{"formula": "Br5InNa4", "sg": "#139", "xc": "r2SCAN+rVV10", "formation energy per atom [eV/atom]": -1.5}
{"formula": "CGeN2", "sg": "#166", "xc": "r2SCAN+D4", "minimum splitting between the top two valence bands near the VBM [eV]": 2.09, "smallest principal effective mass of holes [m₀]": 0.16, "maximum eigenvalue of the hole effective-mass tensor [m₀]": 1.09, "energy separation to the next band at the valence band maximum [eV]": 2.31}
{"formula": "Al2SiO5", "sg": "Pnnm", "xc": "r2SCAN, averaged at 300 K", "mean hole effective mass m_h* [m₀]": 4.06}
{"formula": "CaNaO4V", "sg": "#63", "xc": "PBEsol, of the electrons alone, at long wavelengths", "index of refraction": 1.835, "birefringence": 0.034}
{"formula": "BaPdSn3", "sg": "#107", "xc": "phonons alone in r2SCAN, at 300 K", "r2SCAN electron mean free path at 300 K [nm]": 10.7}
{"formula": "Ga2GeN4Zn", "sg": "#111", "xc": "an optimally tuned hybrid (PBE-based, with a spin-orbit correction)", "calculated band gap indirectness (E_dir − E_g) from the optimally tuned hybrid [eV]": 0.00}
{"formula": "AlOI", "sg": "Pmmn", "xc": "r2SCAN+D4", "formation energy per atom [eV/atom]": -2.0}
{"formula": "LaSSb", "sg": "#129", "xc": "r2SCAN+rVV10", "V/N [Å³/atom]": 26}
{"formula": "tetragonal TlSe", "sg": "I4/mcm", "xc": "DFT-r2SCAN", "ρ [g/cc]": 8.01, "formation energy ΔE_cp relative to the most competing phases [meV/atom]": -14, "cohesive energy [eV/atom]": 2.68, "experimental value": "density 8.15 g/cm³ (tetragonal)"}
{"formula": "Be2Pd2Y", "sg": "#139", "xc": "DFT-r2SCAN", "formation energy per atom [eV/atom]": -0.6}
{"formula": "AgGaGeSe4", "sg": "I-4", "xc": "DFT-HSE06", "calculated direct band gap [eV]": 2.29, "experimental value": "Ag0.5Ga0.5Ge0.5Se2 (alloy, I-42d): band gap 1.86 eV"}
{"formula": "Cu3NaTe2", "sg": "#166", "xc": "DFT-r2SCAN", "V/N [Å³/atom]": 21}
{"formula": "MgPtSn", "sg": "#131", "xc": "DFT-r2SCAN", "solar absorptance of a flat surface [%]": 29, "plasmonic figure of merit −ε′/ε″ at 633 nm": 1.44, "reflectance R at λ = 633 nm [%]": 73, "light transmittance τ_v of a layer of thickness 10 nm under daylight illumination [%]": 47, "variation of reflectance R with polarisation at 633 nm [points]": 5, "mean interband contribution to Im ε between 800 and 2500 nm": 40.5}
{"formula": "TbMgNiH4", "sg": "P213", "case": "compare: mixture", "xc": "LDA against the same mixture", "energy above the competing phase assemblage in the local-density approximation [meV/atom]": 67}
{"formula": "Al2CuMn", "sg": "#123", "xc": "DFT-r2SCAN", "formation energy per atom [eV/atom]": -0.3}
{"formula": "Ge2Mn2Th", "sg": "#139", "xc": "DFT-r2SCAN", "ρ [g/cc]": 8.58, "formation energy ΔE_cp relative to the most competing phases [meV/atom]": -126, "cohesive energy [eV/atom]": 4.63, "N(E_F) [per eV per atom]": 0.26}
{"formula": "CrSrTe2", "sg": "#63", "xc": "r2SCAN+rVV10", "max. atomic moment [μ_B]": 3.57, "magnetic polarization J [T]": 0.00, "lowest energy among non-FM spin configurations, referenced to FM [meV per magnetic atom]": -129}
{"formula": "B2SiTc5", "sg": "#140", "case": "wavelength: 633, thickness: 10", "xc": "PBEsol, from the optical spectrum", "ω_p,intra [eV]": 3.27}
{"formula": "Br2Cl2KSb", "sg": "#13", "xc": "r2SCAN+rVV10", "V/N [Å³/atom]": 32}
{"formula": "alpha-platinum dioxide", "sg": "#164", "xc": "DFT-HSE06", "calculated VBM–CBM gap [eV]": 3.0, "experimental value": "PtO2 (P-3m1): band gap 1.3 eV (film, optical)"}
{"formula": "cubic spinel zinc gallate", "xc": "the Bethe-Salpeter equation (on r2SCAN's bands)", "BSE binding energy of the lowest singlet exciton [eV]": 0.245, "energy of the first bright exciton relative to the lowest singlet exciton [meV]": 0.000}
{"formula": "Ag2InLa", "sg": "#225", "case": "compare: mixture", "xc": "RPBE against the same mixture", "RPBE energy relative to the mixture of competing phases [meV/atom]": -6}
{"formula": "Br2CaClTl", "sg": "#38", "xc": "r2SCAN+rVV10", "V/N [Å³/atom]": 34}
{"formula": "WAsSe", "sg": "R-3m", "xc": "DFT-r2SCAN", "V/N [Å³/atom]": 21}